Experimentally, PdSe2 (Pbca) has a band gap of 0.4 eV (orthorhombic, polycrystal, thermal gap, p-type). Calculations on orthorhombic PdSe<sub>2</sub> (palladium diselenide) [Pbca] with TPSS yield a calculated energy band gap of 0.00 eV.
In the lab, unstrained GeSe (Pnma) shows a smallest direct gap of 1.15 eV (single crystal, room-temperature absorption). Calculations on α-GeSe [Pnma] (-0.75% uniaxial strain along [001]) with rev-vdW-DF2 yield a calculated minimum direct band gap of 0.793 eV.
Calculations on cubic ordered VW<sub>0.5</sub>Mo<sub>0.5</sub> [Fm-3m] with GGA-PBEsol yield an atomic volume of 14.1 Å³/atom.
Calculations on tetragonal WTiO<sub>4</sub> [I-4m2] (+3% biaxial strain in the (001) plane) with r²SCAN yield an out-of-plane strain ε<sub>⊥</sub> for the (001) orientation of -1.055 %.
Calculations on BiScAl2O6 [R3] with GGA-PBEsol yield an enthalpy of formation of -2.69 eV/atom.
Calculations on orthorhombic In<sub>4</sub>NAs<sub>3</sub> [Amm2] with r²SCAN yield a D(E) averaged from about 0.2 eV below to about 0.2 eV above E<sub>F</sub> of 0.132 states/eV per atom.
With rev-vdW-DF2, we obtain for a sheet of ordered TiS<sub>0.5</sub>Se<sub>1.5</sub> a D(E) averaged from about 0.2 eV below to about 0.2 eV above E<sub>F</sub> of 0.258 states/eV per atom.
Calculations on Si3C2Ge [P3m1] with revTPSS yield a D(E) averaged from about 0.2 eV below to about 0.2 eV above E<sub>F</sub> of 0.252 states/eV per atom.
With GGA-PBEsol, we obtain for orthorhombic ordered Si<sub>0.5</sub>Ge<sub>0.5</sub> [Pmma] (+3.6% uniaxial strain along [001], other dimensions held) (remark: doubtful: the gap is so narrow that the bands may be crossed or inverted) a calculated minimum direct band gap of 0.589 eV.
Calculations on rhombohedral Sr<sub>2</sub>BN<sub>2</sub>Br [R-3m] with GW (G₀W₀@PBE) yield a calculated energy band gap of 3.95 eV.
With GGA-PBE, we obtain for ScAlN2 [P3m1] a crystal density of 3.298 g/cm³, an average nearest-neighbour interatomic distance of 1.953 Å, a lattice parameter a of 3.340 Å, a c of 5.210 Å and a mean distance d<sub>avg</sub> of the 4 nearest atoms from the Sc site of 2.068 Å.
Measurements on unstrained La4Sb3 (I-43d) find a volume of 31.89 Å³/atom (diffraction). With GGA-PBE, we obtain for cubic La<sub>4</sub>Sb<sub>3</sub> [I-43d] (-0.8% uniaxial strain along [111]) an atomic volume of 32.6 Å³/atom.
With GGA-PBE, we obtain for RuCuAl4 [I422] (+1% uniaxial strain along [110]) a strain averaged over the two transverse directions of -0.288 %.
With SevenNet-0 (machine-learned potential), we obtain for Pb2ZrNbO6 [R3m] an enthalpy of formation of -2.19 eV/atom.
Calculations on W2MoS5Se [Cm] (-2% uniaxial strain along [010]) with PBE+D3(BJ) yield an atomic volume of 17.6 Å³/atom.
With GGA-PBE, we obtain for cubic Rb<sub>2</sub>KInF<sub>6</sub> [Fm-3m] (+1.2% biaxial strain in the (001) plane) a calculated minimum direct band gap of 5.498 eV.